Simulation summary

## Cs4BeAs2 (cesium beryllium arsenide) in R-3m
HSE results
formation enthalpy: -0.46 eV/atom

## silver, uniaxial strain ∥ [111]: +1.6%
r²SCAN results
average volume per atom: 17.4 A^3/atom
experiment: unstrained Ag (Fm-3m): volume = 16.87 Å³/atom (diffraction)

## 2H-SiC in P63mc, +1.5% biaxial strain in the (11-20) plane
HSE results
calculated minimum vertical band gap: 5.063 eV
experiment: unstrained SiC (3C, F-43m): smallest direct gap = 6.0 eV (298 K)

## PtRh4Ti5 in P4/mmm
r²SCAN results
average volume per atom: 15.0 A^3/atom